{"formula": "silver vanadium oxide (Ag3VO4)", "sg": "C2/c, #15", "xc": "BLYP", "calculated minimum direct energy gap [eV]": 1.43}
{"formula": "Sm4GaSbS9", "sg": "Aea2, #41", "case": "r2SCAN-optimized structure", "xc": "G₀W₀@HSE06", "remark": "4f levels left out", "calculated minimum direct energy gap [eV]": 3.70, "experimental value": "band gap = 2.23 eV (orthorhombic)"}
{"formula": "Ge", "case": "r2SCAN-optimized structure", "xc": "r²SCAN with spin-orbit coupling", "calculated minimum direct energy gap [eV]": 0.28}
{"formula": "Tl2Hg3Te4", "sg": "C2/c", "xc": "r²SCAN0", "calculated minimum direct energy gap [eV]": 2.41, "experimental value": "optical gap = 0.9 eV (at an unstated temperature)"}
{"formula": "InPS4", "sg": "I-4, #82", "xc": "r²SCAN+D3", "calculated minimum direct energy gap [eV]": 2.93, "experimental value": "band gap = 3.44 eV"}
{"formula": "aluminum nitride (AlN)", "case": "r2SCAN-optimized structure", "xc": "an optimally tuned hybrid", "calculated minimum direct energy gap [eV]": 6.48, "experimental value": "band gap = 5.9 eV (wurtzite, 300 K)"}
{"formula": "CoSb3 skutterudite", "xc": "r²SCANh", "calculated minimum direct energy gap [eV]": 0.84, "experimental value": "band gap = 0.04 eV (from Shubnikov-de Haas data, p-type)"}
{"formula": "BiO(IO3)", "sg": "Pca21", "xc": "rVV10", "calculated minimum direct energy gap [eV]": 2.40}
{"formula": "zircon-type YPO4", "case": "r2SCAN-optimized structure", "xc": "LC-ωPBE", "calculated minimum direct energy gap [eV]": 13.82, "experimental value": "optical gap = 8.55 eV (powder, 7 K, exciton peak in VUV luminescence excitation spectrum)"}
{"formula": "niobium bromide (NbBr5)", "sg": "P-1, #2", "xc": "vdW-DF2", "calculated minimum direct energy gap [eV]": 1.44}
{"formula": "potassium palladium selenide (K2PdSe10)", "sg": "Pbam, #55", "case": "based on the r²SCAN-rVV10 crystal structure", "xc": "PBE0", "calculated minimum direct energy gap [eV]": 2.30}
{"formula": "spinel CdCr2O4", "sg": "Fd-3m, #227", "xc": "r2SCAN", "calculated minimum direct energy gap [eV]": 2.35}
{"formula": "alpha-Cs3Sb2Cl9", "sg": "P321", "xc": "B3LYP", "calculated minimum direct energy gap [eV]": 3.81, "experimental value": "Cs3Sb2Cl9 (orthorhombic beta phase, Pnma): optical gap = 2.86 eV (UV-vis absorption)"}
{"formula": "Zn2MoO4(TeO3)", "sg": "P21", "xc": "HSE06, corrected for spin-orbit coupling", "calculated minimum direct energy gap [eV]": 4.87}
{"formula": "tetragonal CsPb2Br5", "sg": "I4/mcm, #140", "xc": "revPBE+D3", "calculated minimum direct energy gap [eV]": 3.33}
{"formula": "zinc-blende BP", "xc": "HSE06+D3", "calculated minimum direct energy gap [eV]": 4.40, "experimental value": "BP (F-43m): smallest direct gap = 4.25 eV (film, photo- and electroreflectance)"}